DFT results

With PET-OMat-S (machine-learned potential), we obtain for D019 GaFe3 (+0.8% uniaxial strain parallel to [0001]) a volume of 12 Å3/atom. As measured, unstrained GaFe3 (Pm-3m) has a volume of 12.67 Å³/atom (diffraction).